Q: What does r2SCAN+rVV10 give for monoclinic Hf$_4$AsTe$_5$ [C2/m, #12]?
A: The volume per atom is 26.6 A^3/atom.

Q: What does r2SCAN give for orthorhombic Ca$_2$Au$_3$Zn [Pmm2, #25]?
A: The volume per atom is 22.3 A^3/atom.

Q: What does r2SCAN give for monoclinic Ru$_2$Rh$_3$Pt$_2$ [C2/m, #12]?
A: The volume per atom is 14.1 A^3/atom.

Task: estimate the r2SCAN result for tetragonal Sr$_2$Cu$_3$ZnSb$_4$ [P$\bar{4}$m2, #115].
Answer: volume per atom 23.1 A^3/atom

Q: What does r2SCAN+rVV10 give for C16H12Cl2N4Zn [P-1]?
A: The volume per atom is 10.9 A^3/atom.

Task: estimate the r2SCAN+U result for InTi2(PO4)3 [R-3c].
Answer: volume per atom 13.2 A^3/atom

Q: What does r2SCAN give for monoclinic V$_2$Mn$_4$Al$_3$C$_3$ [C2/c, #15]?
A: The volume per atom is 11.6 A^3/atom.

Task: estimate the r2SCAN result for orthorhombic Zr$_3$Ti$_2$Rh$_3$ [Immm, #71].
Answer: volume per atom 17.5 A^3/atom

Task: estimate the r2SCAN result for hexagonal LiTbGe [P$\bar{6}$2m, #189].
Answer: volume per atom 20.5 A^3/atom

Q: What does r2SCAN+rVV10 give for monoclinic CeBr$_2$Cl$_6$ [C2/c, #15]?
A: The volume per atom is 31.6 A^3/atom.

Q: What does r2SCAN+U give for monoclinic NiFe$_5$O$_8$ [C2/m, #12]?
A: The volume per atom is 10.6 A^3/atom.

Q: What does r2SCAN give for monoclinic AcInO$_2$Se [P2$_1$/m, #11]?
A: The volume per atom is 23.0 A^3/atom.

Task: estimate the r2SCAN+rVV10 result for monoclinic Pu$_2$OBr$_3$ [C2/m, #12].
Answer: volume per atom 26.1 A^3/atom

Q: What does r2SCAN+rVV10 give for tetragonal Cu$_6$TiNbTe$_8$ [P$\bar{4}$m2, #115]?
A: The volume per atom is 25.5 A^3/atom.

Q: What does r2SCAN+rVV10 give for rhombohedral La$_8$Ir$_3$PdTe$_4$ [R$\bar{3}$m, #166]?
A: The volume per atom is 30.2 A^3/atom.

Measurements on PtSe2 (P-3m1) find a volume of 20.18 Å³/atom (diffraction).
Q: What does r2SCAN give for PtSe2 [Cmcm]?
A: The volume per atom is 20.2 A^3/atom.